DFT results

[r2SCAN] TlBaCu4Se4 (thallium barium copper selenide) [Cmmm]: net magnetization = 0.00 μ_B/atom
[r2SCAN] CeHf3Zr4O16 (cerium hafnium zirconium oxide) [I-4m2]: E_f = -3.71 eV atom⁻¹
[HSE06] Sr3Pd2O5 (strontium palladium oxide) [Immm]: min[E_CB2(k) − E_CB1(k)] for k near the CBM (HSE06, up to 5 eV) = 0.65 eV, limited electron density-of-states effective mass (HSE06) = 0.74 mₑ
[r2SCAN] Hf-Pt-In-Sn compound Hf2Pt4InSn [P-3m1]: V/N = 18.5 A^3/atom
[r2SCAN] BiTiWO6 (bismuth titanium tungsten oxide) [F-43m]: V/N = 12.9 A^3/atom
[r2SCAN] KBaTiTaO6 [R3m]: ε_s = 71.7
[r2SCAN+U] TiV3O8 (titanium vanadium oxide) [P1]: G-modulus = 62 GPa, Young's modulus E = 166 GPa
[r2SCAN] theta-Ni2Si [P63/mmc]: V/N = 10.7 A^3/atom [observed: volume = 10.22 Å³/atom (diffraction)]